{"formula": "zinc selenide (ZnSe)", "sg": "P63mc, No. 186", "xc": "DFT-PBE", "remark": "without LO-TO splitting", "highest-frequency Γ mode without LO–TO splitting [cm^-1]": 234, "observed": "ZnSe (zincblende, F-43m): highest zone-centre phonon = 207 cm⁻¹ (Raman scattering)"}
{"formula": "InGaAl4N6", "sg": "P3m1, No. 156", "case": "+1.5% biaxial strain parallel to (0001)", "xc": "PET-OMat-S (machine-learned potential)", "V/N [A^3/atom]": 11.9}
{"formula": "trigonal Te", "sg": "P3221", "case": "-0.75% biaxial strain in the (0001) plane", "xc": "vdW-DF2", "remark": "doubtful: it relaxed to a cell whose proportions differ from the given one's by over 8%", "E_strain [meV/atom]": 0.624, "average in-plane stress (tensile positive) [GPa]": -0.270}
{"formula": "Mg2LaTe3F", "sg": "P-6m2, No. 187", "xc": "DFT-r2SCAN", "hole effective mass m_h* harmonically averaged over directions [m₀]": 0.479}
{"formula": "GaSBr", "case": "sheet, in-plane strain: +1%, biaxial", "xc": "PBEsol+SOC", "electron affinity χ [eV]": 4.89}
{"formula": "ilmenite-type manganese titanate", "xc": "DFT-PBEsol", "remark": "not the ground state", "V/N [A^3/atom]": 10.5, "observed": "volume = 10.89 Å³/atom (diffraction)"}
{"formula": "Eu2STe", "sg": "P4/mmm", "case": "-1% uniaxial strain along [001]", "xc": "DFT-PBEsol", "magnetic moment [Bohr magnetons per atom]": 3.50}
{"formula": "PbSrTi2O6", "sg": "I-42m, No. 121", "case": "in the PbSrSn2O6 lattice", "xc": "DFT-PBE", "remark": "doubtful", "hole effective mass m_h* harmonically averaged over directions [m₀]": 1.712}